DFT results

* Al15Ni3Ge4 (Im-3m): r2SCAN meta-GGA calculated band gap 0.00 eV
* LaNb2O6 (C2/m): r2SCAN meta-GGA formation energy -3.14 eV atom⁻¹
* Be2Ni7Er3 (R-3m): r2SCAN meta-GGA formation energy -0.48 eV atom⁻¹
* AgMg2Nd (Fm-3m): RPBE ΔE_H (RPBE) -0.677 eV
* Al17La2(10-11) surface (R-3m), sites: 1: RPA, on RPBE's structures ΔE_Cl* (RPA) -1.74 eV
* Cr7ReN16 (P-6m2): r2SCAN meta-GGA formation energy -0.28 eV atom⁻¹
* Nb2Sb4O11 (P-1): r2SCAN meta-GGA bulk modulus K 47 GPa
* Au8MgAg7F32 (I422): PBE0 largest site-resolved magnetic moment 0.07 Bohr magnetons, μ0M 0.02 T
* SmCs2F5 (Pnma): GW (G0W0 from r2SCAN) (remark: 4f levels left out) calculated band gap 10.47 eV
* SnBeAsP (Cc): r2SCAN+rVV10 total magnetic moment per atom 0.00 μB per atom
* Sn5La2 (Cmmm): r2SCAN meta-GGA bulk modulus K 55 GPa
* Rh18Zn11B8 (P4/mbm): r2SCAN meta-GGA ρ_calc 9.87 g/cm³, formation energy with respect to competing phases 6 meV/atom, E_coh 4.90 eV atom⁻¹, density of states at the Fermi level 0.26 per eV per atom
* KO2 (Immm): r2SCAN meta-GGA bulk modulus K 28 GPa
* zirconium oxide (Pca21): SCAN formation energy -3.77 eV atom⁻¹; vs expt.: ZrO2 (P21/c): formation enthalpy -1097 kJ/mol (298 K, NIST-JANAF thermochemical tables)
* Re2Rh (Cmcm), (311) surface: RPA, on RPBE's structures RPA adsorption energy of OH -0.85 eV
* pentacopper silicide (P-62m): r2SCAN+rVV10 total magnetic moment per atom 0.00 μB per atom